* ZrTe2I2, 2D slab: DFT (PBEsol) calculated E_g^dir 1.012 eV
* BVO4 (space group I-4, No. 82): PET-MAD-S 1.6 (machine-learned potential) V/N 13 Å^3/atom
* InBa2NbO6 (space group P4/mmm, No. 123): HSE06@PBE calculated bandgap 2.0 eV
* WTeMo2O12 (space group Cm, No. 8), (001)-plane biaxial strain: -0.5%: DFT (PBEsol) longest W–neighbour distance in the first coordination sphere 2.103 Å, strain component in the direction normal to (001) 0.301 %
* SnGe2O6 (space group C222, No. 21): DFT-LDA electron effective mass 0.39 m0
* CdZn3O4 (space group Cm), +2% uniaxial strain along [100]: DFT (PBE) (remark: doubtful: the gap is so narrow that the bands may be inverted) electron effective mass 0.07 m0
* rock-salt InN (space group Fm-3m), on the lattice of HfN: DFT (PBEsol) Voigt–Reuss–Hill shear modulus 140.8 GPa, isotropic Young's modulus in the Voigt–Reuss–Hill (VRH) scheme 362.8 GPa, C11 482.2 GPa, C12 187.8 GPa, C44 136.7 GPa
* ordered W0.5Mo0.5S0.25Se1.75 (space group P3m1, No. 156), (0001)-plane biaxial strain: -1.6%: PBE+D3(BJ) electron effective mass 0.55 m0
* SnMgO2 (space group P4mm): PBE+D3(BJ) mass density 4.250 g/cm3, average distance from each atom to its closest neighbor 2.055 Å, unit-cell edge length a 3.865 Å, c lattice constant 4.577 Å, mean Mg-site bond distance (CN = 4) 2.001 Å
* nickel(II) bromide (NiBr2) (space group R-3m, No. 166), (0001)-plane biaxial strain: +0.8%: vdW-DF-C09 largest on-site spin moment 1.359 μ_B, strain energy E_s 1.010 meV atom⁻¹, average in-plane stress (tensile positive) 0.848 GPa [measured: unstrained NiBr2 (R-3m): ordered moment = 2 μB (for Ni)]
* Fe3Ni5Zn2 (space group P4/mmm, No. 123): DFT (PBEsol) net spin moment 1.0 Bohr magnetons per atom
* ordered CuIn0.75Ga0.25O2 (space group P2/m, No. 10): MACE-MPA-0 (machine-learned potential) ΔH_f -1.3 eV atom⁻¹